Simulation summary

| Crystal | Space group | System | experiment | Theory | Remark | Result |
|---|---|---|---|---|---|---|
| WN (tungsten mononitride) | I4/mmm | +1.2% (001) biaxial strain | unstrained WN (hexagonal, P-6m2): density 15940 kg/m³, or 15.94 g/cm³ | DFT-PBE | - | lattice constant a 2.868 Å; lattice constant c 12.05 Å; density 13.26 g/cm³; mean distance to the nearest neighbour 2.106 Å; shortest distance from W to its first shell of neighbours 2.106 Å; longest distance from W to its first shell of neighbours 2.106 Å |
| GaTe (gallium(II) telluride) | - | free-standing 2D crystal, uniaxially strained in-plane by +1%, normal to a shortest lattice vector | - | DFT-PBEsol | - | lattice constant a 4.097 Å; lattice constant b 23.58 Å; mean distance to the nearest neighbour 2.541 Å; height between the outermost atoms 5.390 Å; shortest distance from Ga to its first shell of neighbours 2.420 Å; longest distance from Ga to its first shell of neighbours 2.682 Å |
| ZrCoH3 | Cmcm | +1.5% biaxial strain in the (001) plane | ZrCoH3 (Cmcm): a = 3.527, b = 10.463, c = 4.343 Å (powder, 298 K, diffraction, on the paper's own axes); unstrained ZrCoH3 (Cmcm): density 6.5 g/cm³ | DFT-PBE | - | lattice constant a 3.590 Å; lattice constant b 10.53 Å; lattice constant c 4.253 Å; density 6.329 g/cm³; mean distance to the nearest neighbour 1.758 Å; shortest distance from Zr to its first shell of neighbours 2.152 Å |
| PtSn4-type Sn4Ir | - | - | - | DFT-PBEsol | - | lattice constant a 6.364 Å; lattice constant b 11.31 Å; lattice constant c 6.325 Å; density 9.736 g/cm³; mean distance to the nearest neighbour 2.746 Å |
| MnTiBa2O6 | P4/mmm | - | - | DFT-PBE | not the ground state | lattice constant a 4.006 Å; lattice constant c 7.940 Å; density 6.171 g/cm³; mean distance to the nearest neighbour 2.142 Å |
| AgPdMg2 | P4/mmm | +3.6% (110) biaxial strain | - | DFT-PBE | - | lattice constant a 3.246 Å; lattice constant c 6.881 Å; density 6.034 g/cm³; mean distance to the nearest neighbour 2.770 Å; shortest distance from Mg to its first shell of neighbours 2.731 Å; longest distance from Mg to its first shell of neighbours 3.700 Å |
| Zn2InCrO5 | P63/mmc | - | - | PBE+U | - | lattice constant a 3.355 Å; lattice constant c 22.83 Å |
| GdFeO3-type SRO | - | - | a = 5.534 Å (300 K, neutron powder diffraction, on the paper's own axes), density 6.484 g/cm³ (orthorhombic) | DFT-PBEsol | - | lattice constant a 5.499 Å; lattice constant b 7.797 Å; lattice constant c 5.533 Å; density 6.627 g/cm³; mean distance to the nearest neighbour 2.074 Å; shortest distance from Ru to another atom 1.980 Å |
| InSc2N3 | C2/m | +0.8% (001) biaxial strain | - | DFT-PBE | - | lattice constant a 16.89 Å; lattice constant b 3.266 Å; lattice constant c 5.592 Å; density 5.637 g/cm³; mean distance to the nearest neighbour 2.254 Å; shortest distance from In to its first shell of neighbours 2.307 Å |
| MoTaN2 | Imm2 | uniaxial strain ε = +1.2% along [010] | - | DFT-PBEsol | - | lattice constant a 2.889 Å; lattice constant b 11.61 Å; lattice constant c 4.905 Å; density 12.31 g/cm³; mean distance to the nearest neighbour 2.188 Å; shortest distance from Ta to its first shell of neighbours 2.184 Å |
| CoPd3Si4 | Pm | +2.4% biaxial strain in the (001) plane | - | DFT-PBEsol | - | lattice constant a 5.599 Å; lattice constant b 3.421 Å; lattice constant c 5.862 Å; density 7.255 g/cm³; mean distance to the nearest neighbour 2.357 Å; shortest distance from Si to its first shell of neighbours 2.308 Å |
| Ru6Rh7Co | P3m1 | -1% biaxial strain in the (0001) plane | - | DFT-PBE | - | lattice constant a 2.688 Å; lattice constant c 30.31 Å; density 12.13 g/cm³; mean distance to the nearest neighbour 2.643 Å; shortest distance from Ru to its first shell of neighbours 2.558 Å; longest distance from Ru to its first shell of neighbours 2.699 Å |